Calculated properties

AgCu2In (space group F-43m), at 6 GPa by r2SCAN+SOC → DOS within ~0.2 eV of E_F 0.248 states/eV per atom, average electron speed at the Fermi level 13.55 10⁵ m/s
Cu2CoAuP2 (space group Pmn21) by revPBE → DOS within ~0.4 eV of E_F 0.521 states/eV per atom
Ca4Te3Se (space group Pm-3m) by MACE-MPA-0 (machine-learned potential) → compression modulus 38 GPa
rock-salt TiN (space group Fm-3m), -1.2% uniaxial strain along [111] by GFN1-xTB (tight binding) → cell volume per atom 9 Å^3/atom; vs lab value: unstrained TiN (Fm-3m): volume = 9.49 Å³/atom (diffraction)
M'-YTaO4 (space group P2/c), +1% biaxial strain in the (100) plane by PBE (remark: doubtful: the k-points may have missed a band edge, or a crossing of bands) → effective mass of electrons 1.71 m₀
rutile hafnium dioxide by PBEsol → formation enthalpy -3.5 eV/atom; vs lab value: HfO2 (phase not stated): formation enthalpy = -1146 kJ/mol
KF (space group Fm-3m), -2% uniaxial strain along [001] by PBEsol → effective mass of electrons 0.54 m₀
YScN2 (space group P4/mmm), -3% uniaxial strain along [100] by HSE06 (remark: doubtful: the step to a band edge, which was taken from another method's bands, may not hold here) → calculated minimum direct band gap 0.830 eV
Zn2STe (space group P-4m2) by PBE0@PBE → calculated minimum direct band gap 2.461 eV
CdHgZnSe3 (space group P3m1) by PBEsol (remark: doubtful) → Voigt–Reuss–Hill shear modulus 16.76 GPa, VRH Young's modulus 45.62 GPa, elastic constant C11 78.33 GPa, elastic constant C12 42.31 GPa, elastic constant C13 39.30 GPa, elastic constant C33 94.59 GPa
NbTi3Si2Ge2 (space group Pmmm), -2% uniaxial strain along [001] by r2SCAN → lattice constant a 3.669 Å, lattice parameter b 4.618 Å, c 7.331 Å, mass density 5.856 g/cm³, average nearest-neighbor distance 2.586 Å, shortest center-to-vertex distance in the Ti coordination polyhedron 2.568 Å
Cu4InGa3O8 (space group P-3m1) by PBE → cell volume per atom 12 Å^3/atom